InAl3Sb4 in Pmm2, -2.25% biaxial strain in the (100) plane / DFT-PBEsol / calculated bandgap energy: 0.61 eV
Mo1 Nb1 Se8 W2 in Pmm2, +2% uniaxial strain along [001] / GFN1-xTB (tight binding) / calculated bandgap energy: 0.00 eV
Ba2 Hf3 O9 Pb1 in P4/mmm / HSE06@PBE / calculated bandgap energy: 4.77 eV
Ge1 O8 Si3 in C2/m, +1.5% biaxial strain in the (010) plane / DFT-HSE06 / calculated bandgap energy: 5.42 eV
Ga5 In1 P4 in R3m / DFT (LDA) / calculated bandgap energy: 0.00 eV
Cd1 Mg2 O6 Zn3 in Cm, -2.25% uniaxial strain along [001], other dimensions held / HSE06@PBE / calculated bandgap energy: 2.87 eV
Ge1 O4 Si1 in Cmmm / B3LYP / calculated bandgap energy: 5.40 eV
Na6 O8 Si1 W1 in P2, +1% biaxial strain in the (100) plane / optB86b-vdW / calculated bandgap energy: 3.06 eV
yttrium platinum bismuth in F4̄3m, -1.5% biaxial strain in the (111) plane / DFT-HSE06 / calculated bandgap energy: 0.00 eV
Ga2 In1 P3 in Imm2, -2% biaxial strain in the (001) plane / HSE06@PBE / calculated bandgap energy: 2.01 eV
Cu10 La1 Sr1 in P6/mmm / DFT-PBE / calculated bandgap energy: 0.00 eV
B-diniobium pentoxide / DFT-PBE / calculated bandgap energy: 2.64 eV [experiment: Nb2O5 (phase not stated): band gap = 3.4 eV (approximate)]
ScGaO3 in R3c / MS2 / calculated bandgap energy: 4.10 eV
Ca1 O4 Zn3 in P3m1 / HSE06@PBE / calculated bandgap energy: 2.27 eV
barium zirconium oxide in I4/mcm / DFT-PBE / calculated bandgap energy: 3.12 eV [experiment: BaZrO3 (perovskite, Pm-3m): band gap = 5.0 eV (powder, optical spectroscopy)]
Ge1 Si2 in Imm2, +1.6% biaxial strain in the (001) plane, other dimensions held / DFT-PBEsol / calculated bandgap energy: 0.33 eV
Hf3Zr5Si8 in Pm / DFT-PBE / calculated bandgap energy: 0.00 eV
Ta1 W1 in I4₁/amd / DFT (LDA) / calculated bandgap energy: 0.00 eV
hexagonal Ti₃Sn / DFT-PBEsol / calculated bandgap energy: 0.00 eV
Ge1 Pb2 Si1 in R3m, on the lattice of Sn2GeSi / DFT-r2SCAN / calculated bandgap energy: 0.00 eV
Bi1 Sb1 Te3 in P3m1 / LDA (VWN) / calculated bandgap energy: 0.19 eV
As2 Cd1 S6 Sn1, nanosheet / DFT-HSE06 / calculated bandgap energy: 1.97 eV
SrAl2HfO6 in R32, at 4 GPa / HSE06@PBE / calculated bandgap energy: 5.70 eV
Hf2SnO6 in P-3m1 / DFT-r2SCAN / calculated bandgap energy: 3.26 eV